Calculated properties

| Crystal | Space group | System | measured | Method | Result |
|---|---|---|---|---|---|
| Ge2SeTe | - | sheet, +1% biaxial strain in its plane | - | r2SCAN | conduction-band effective mass 0.20 m_e |
| GdIr2P2 | P3221 | - | - | PBE+U | length of lattice vector a 6.678 Å; lattice parameter c 7.119 Å |
| 2H-CSi | - | initial structure: wurtzite | - | MACE-MPA-0 (machine-learned potential) | E − E(P63mc, form 1) 7.25 meV/atom |
| Br₃CsCu₂ | Cmcm, no. 63 | - | a = 9.871, b = 12.348, c = 5.813 Å (diffraction, on the paper's own axes) | PBE | length of lattice vector a 10.66 Å; lattice constant b 13.72 Å; lattice parameter c 5.329 Å; density 4.255 g cm⁻³; ⟨d_NN⟩ 2.680 Å; shortest center-to-vertex distance in the Cs coordination polyhedron 3.727 Å |
| rock salt NTi | Fm3̄m, no. 225 | -1% biaxial strain parallel to (110) | unstrained NTi (Fm-3m): volume 9.51 Å³/atom (diffraction) | PET-MAD-S 1.6 (machine-learned potential) | volume per atom 9 Å³ per atom |
| InAl3Sb4 | Pmm2 | - | - | GW (G₀W₀@PBEsol) | theoretical smallest valence-to-conduction band gap at the same k-point 1.251 eV |
| GeSiSn₂ | P4̄m2, no. 115 | - | - | HSE06 | theoretical smallest valence-to-conduction band gap at the same k-point 0.655 eV |
| Ca₃Mg₃N₄ | P2/m, no. 10 | - | - | PBE | theoretical smallest valence-to-conduction band gap at the same k-point 0.424 eV |